According to r2SCAN, Ag4Ge2TeS5 in Cm has a highest phonon frequency at q = 0 for the cell used in the calculation of 410.8 cm⁻¹ and an enthalpy of mixing ΔH_mix from the Cmc21 end members Ag2GeS3 and Ag2GeTe3 of 12.59 meV per atom.
According to PBEsol, MgScTi2N in P4/mmm has a C33 of 247.5 GPa, a C44 of 87.11 GPa, a polarization-averaged intraband plasma energy of 3.455 eV, an in-plane Drude plasma frequency of 3.365 eV, a c-axis Drude plasma frequency of 3.628 eV and a mean ρ0 × λ over crystal directions of 14.41 10⁻¹⁶ Ω m².
According to DD-PBE0, SrBaSbCl in R3m has a calculated Eg^dir of 1.932 eV.
According to TM, intermetallic CaMg2Cd2 in I4/mmm (using the CaMg2Zn2 cell parameters) has an electronic DOS in a window of about ±0.2 eV centered on the Fermi energy of 0.504 states/eV per atom.
At the PBEsol level, double perovskite TaScBa2O6 shows a min. optical phonon freq. at Γ (imag. as negative) of 84.75 cm⁻¹, a mean clamped-ion dielectric constant of 5.009, an orientationally averaged refractive index in the long-wavelength limit of 2.238 and a Δn (ne − no) of 0.000.
According to PBEsol, intermetallic Mg2ZrCu in P4/mmm (remark: without LO-TO splitting) has a highest phonon wavenumber at q = 0 (without LO–TO splitting) of 250 cm⁻¹.
At the MACE-MPA-0 (machine-learned potential) level, intermetallic MoPd4 in R-3m shows a min. optical phonon freq. at Γ (imag. as negative) of 59.27 cm⁻¹.
According to PET-OMAD-S+D3(BJ) (machine-learned potential), Sn2ZrS2Se4 in C2/m has a Hill shear modulus of 23.57 GPa, an aggregate Young's modulus Y (VRH) of 59.52 GPa and an isotropic Poisson ratio (VRH) of 0.263.
According to GAM, Li3AsO4 (trilithium arsenate) in I-42m has a bulk modulus B0 of 63 GPa.
According to rSCAN, Hf3MoN (hafnium molybdenum nitride) in Pm-3m has a V/N of 17 Å^3/atom.
According to PET-OMat-S (machine-learned potential), Zr8Fe3Ge (zirconium iron germanide) in P422 (remark: doubtful: it relaxed to a cell whose proportions differ from the given one's by over 8%) has a C44 of 24.85 GPa, an isotropic Poisson ratio (VRH) of 0.384, a longitudinal wave speed cL in a polycrystal of 4.363 km/s, a speed of sound (shear waves, polycrystal) of 1.894 km/s and a θD from elastic constants of 237.9 K.
According to HSE06, perovskite magnesium metagermanate has a V/N of 9 Å^3/atom. As measured, MgGeO3 (C2/c) has a volume of 10.88 Å³/atom (293 K, diffraction).